{"formula": "RbAgAl2Br8", "sg": "P-3", "xc": "r2SCAN+rVV10", "V/N [Å³ per atom]": 31}
{"formula": "tetragonal SrCrFeP2", "sg": "I-4m2", "xc": "r2SCAN", "V/N [Å³ per atom]": 19}
{"formula": "wurtzite mercuric sulfide", "xc": "r2SCAN+rVV10", "V/N [Å³ per atom]": 26, "expt.": "HgS (F-43m): volume = 25.05 Å³/atom (diffraction)"}
{"formula": "hexagonal Cs2I3O8(IO3)", "sg": "P63", "xc": "r2SCAN", "V/N [Å³ per atom]": 19, "expt.": "Cs2I3O8(IO3) (P21/c): volume = 19.29 Å³/atom (293 K, diffraction)"}
{"formula": "triclinic C2H13NO12Se2U", "sg": "P-1", "xc": "r2SCAN+rVV10", "V/N [Å³ per atom]": 10, "expt.": "volume = 10.96 Å³/atom (293 K, diffraction)"}
{"formula": "Sr2CePuN4", "sg": "P2/m", "xc": "r2SCAN", "V/N [Å³ per atom]": 17}
{"formula": "Rb2ZnP2Se6", "sg": "P-1", "xc": "r2SCAN+rVV10", "V/N [Å³ per atom]": 29}
{"formula": "trigonal Cs3Sn2Br9", "sg": "P-3m1", "xc": "r2SCAN+rVV10", "V/N [Å³ per atom]": 35}
{"formula": "Y2Sc3Pd4Si6", "sg": "Immm", "xc": "r2SCAN", "V/N [Å³ per atom]": 18}
{"formula": "trigonal CsKPbCl6", "sg": "P312", "xc": "r2SCAN+rVV10", "V/N [Å³ per atom]": 37}
{"formula": "trigonal Sc3Au2Zn", "sg": "P-3m1", "xc": "r2SCAN", "V/N [Å³ per atom]": 19}
{"formula": "rhombohedral PbCd(SeO4)2", "sg": "R-3", "xc": "r2SCAN", "V/N [Å³ per atom]": 14}
{"formula": "orthorhombic chromium ditelluride", "sg": "Cmce", "xc": "r2SCAN+rVV10", "V/N [Å³ per atom]": 27}
{"formula": "tetragonal FePd9Al2", "sg": "P4/mmm", "xc": "r2SCAN", "V/N [Å³ per atom]": 14}
{"formula": "monoclinic Cu2GaAlO2(AsO4)2", "sg": "P21", "xc": "r2SCAN+U", "V/N [Å³ per atom]": 13}
{"formula": "Ag2ClF", "sg": "Cmce", "xc": "r2SCAN", "V/N [Å³ per atom]": 20}